Computed values

ordered PbZr0.5Ti0.5O3 in Amm2, No. 38, (010) face, 8.0 Å film | PBE | ionization potential 5.12 eV
AlGa2PAs2 in Imm2, No. 44, (010) face, 8.0 Å film | HSE06@PBE | ionization potential 5.56 eV
Pb2SSe, sheet | PBEsol (remark: doubtful) | ionization potential 4.31 eV
hafnium platinum selenide HfPtSe4, 2D sheet | PBE0@PBE | ionization potential 6.27 eV
alpha-GeSe in Pnma, No. 62, 2D sheet, 2 layers | LDA | ionization potential 4.93 eV [measured: GeSe (orthorhombic (GeS-type, Pnma)): ionisation energy 5.47 eV (photoemission)]
Sb2Se3, 2D sheet | PW91 | ionization potential 5.25 eV
ordered Hf0.5Zr0.5O2 in P21/m, No. 11, (010) face, 5.4 Å film | LDA (remark: doubtful: the cell's symmetry or starting geometry may have kept it from a lower structure) | ionization potential 5.57 eV
InN in F-43m, (110) surface, 7.1 Å film | PBE | ionization potential 5.26 eV
2H-ScCuO2 in P63/mmc, No. 194, (11-20) face, 8.0 Å film | PBEsol | ionization potential 4.24 eV
ZnSe, (110) film, about 12 Å thick, with Te for the outermost Se | WC | ionization potential 5.06 eV
BP in P-6m2, sheet, 2 layers | rev-vdW-DF2 (remark: doubtful) | ionization potential 5.36 eV
SnSSe in P2/m, No. 10, 2D sheet, 1 layer | r2SCAN+D3(BJ) | ionization potential 6.45 eV
TaNbO5 in Cm, (010) surface, 3.9 Å film | PBE0@PBE | ionization potential 8.33 eV
cesium iodide CsI, slab cut parallel to the (110) plane, about 11 Å thick | HSEsol | ionization potential 5.92 eV
ordered Cd0.6Hg0.2Zn0.2Te in Cm, No. 8, (010) face, 6.8 Å film | PBE+D3(BJ) | ionization potential 5.08 eV
MgS2 in R-3m, (11-20) surface, 3.9 Å film | HSE06 | ionization potential 6.31 eV
ordered In0.5Al0.5P0.5Sb0.5 in R3m, No. 160, (11-20) face, 6.5 Å film | PBE | ionization potential 5.07 eV
lead tin oxide PbSnO2 in P4mm, No. 99, 2D sheet, 1 layer | LDA (remark: doubtful) | ionization potential 4.77 eV
indium aluminum arsenide InAl2As3 in P3m1, No. 156, (11-20) face, 8.3 Å film | PBE | ionization potential 5.21 eV
InGaPAs in R3m, (11-20) surface, 8.3 Å film | PBE+D3 | ionization potential 5.14 eV
4H-SnS2, 2D sheet, 3 layers | PBEsol+D3 (remark: doubtful) | ionization potential 6.90 eV [measured: SnS2 (P-3m1): ionisation energy 6.44 eV (single crystal, 300 K, slight surface contamination, possible band bending, XPS)]
LaSO in Cmce, No. 64, (110) face, 13.4 Å film | rSCAN | ionization potential 3.77 eV
ordered Cd0.5Zn0.5S in P3m1, No. 156, (11-20) face, 3.9 Å film | PBEsol | ionization potential 6.25 eV
ordered Hg0.25Zn0.75S in Cm, No. 8, (010) face, 3.9 Å film | PBEsol+D3(BJ) | ionization potential 6.19 eV